DFT results

## rock-salt SrO [Fm-3m], -1% biaxial strain in the (111) plane
rigid-ion Morse (force field) results
volume: 16.9 Å³ per atom
expt.: unstrained SrO (Fm-3m): volume = 14.99 Å³/atom (diffraction)

## cristobalite-type BPO4 [I-4]
PBEsol+D3 results
volume: 9.9 Å³ per atom
expt.: volume = 10.38 Å³/atom (diffraction)

## periclase (MgO)
LAK results
volume: 9.3 Å³ per atom
expt.: volume = 9.34 Å³/atom (diffraction)

## TaRe [P4/nmm]
PET-OMAD-S (machine-learned potential) results
volume: 16.0 Å³ per atom

## B3 ZnO
Tersoff (force field) results
volume: 11.8 Å³ per atom
expt.: ZnO (P63mc): volume = 11.90 Å³/atom (298 K, diffraction)

## beta-MoB [Cmcm]
RPBE results
volume: 10.5 Å³ per atom
expt.: MoB (I41/amd): volume = 10.23 Å³/atom (diffraction)

## delafossite CuInO<sub>2</sub> [R-3m]
vdW-DF-cx results
volume: 14.0 Å³ per atom
expt.: volume = 13.60 Å³/atom (diffraction)

## c-BP, +1.2% biaxial strain in the (001) plane
PET-OMat-S (machine-learned potential) results
volume: 12.0 Å³ per atom
expt.: unstrained BP (F-43m): volume = 11.77 Å³/atom (diffraction)